Simulation summary

With hybrid DFT (HSE06), we obtain for In4AlAs4Sb (space group Imm2) a theoretical bandgap energy of 0.58 eV.

Calculations on CsMnBr₃ (space group P6₃/mmc) (-2% biaxial strain in the (0001) plane) with PBEsol+DMFT (remark: not the ground state) yield a largest local d moment surviving at long times in the paramagnet of 4.844 μB and a largest equal-time local magnetic moment of any d shell of 4.860 μB.

Calculations on NaBaSrO₆At (space group F-43m) with DFT-PBEsol (remark: doubtful) yield a hole effective mass (harmonic mean over directions) of 1.444 m_0.

Calculations on Co₅Pd₂ (space group Immm) (no spin) with GAM yield a theoretical bandgap energy of 0.00 eV.

With r²SCAN+D3(BJ), we obtain for YRu₂Cd₃ (space group P6/mmm) (at 10 GPa) an average DOS within approximately ±0.2 eV of the Fermi level of 0.853 states/eV per atom.

Calculations on Mg₃SnSeTe₃ (space group R3m) with hybrid DFT (HSE06) yield a theoretical bandgap energy of 0.61 eV.

With DFT (r2SCAN), we obtain for ordered HfSn₀.₅Si₀.₅O₄ (space group Cmm2) a theoretical bandgap energy of 3.66 eV.

With DFT-PBEsol, we obtain for MnGaGe (space group P4/nmm) (-2% biaxial strain in the (001) plane) an average DOS within approximately ±0.2 eV of the Fermi level of 0.558 states/eV per atom, a spin polarisation in the vicinity of the Fermi level of -52.26 %, a maximum local spin moment of 1.736 μB and a mean in-plane normal stress in the tension-positive convention of -6.000 GPa. Experiment gives unstrained MnGaGe (Cu2Sb type, P4/nmm) an ordered moment of 1.66 μB (for Mn, M(I) site).

With GW (G0W0@HSE06), we obtain for CsAuHgS₂ (space group Cmme) a theoretical minimum direct energy gap of 3.174 eV.

Calculations on Pb₂Sb₂S₃Po₂ (space group P-3m1) with hybrid DFT (HSE06) (remark: doubtful: it includes the strain energy of another functional's geometry) yield a formation energy of -0.31 eV atom⁻¹.

Calculations on K₂Cd₂STeSe (space group Cm) (-1.5% biaxial strain in the (001) plane) with hybrid DFT (HSE06) yield an a-axis length of 14.49 Å, a unit-cell parameter b of 4.399 Å, a cell parameter along the c axis of 8.190 Å, a theoretical density of 4.053 g/cm³, an average distance from each atom to its closest neighbor of 2.754 Å and a shortest Se–X distance (X in the first shell) of 2.699 Å.

Calculations on WB₂ (space group R-3m) with HSE03 yield a B0 of 331 GPa. Experiment gives WB2 (P63/mmc) a bulk modulus of 349 GPa (powder, ultrasonic).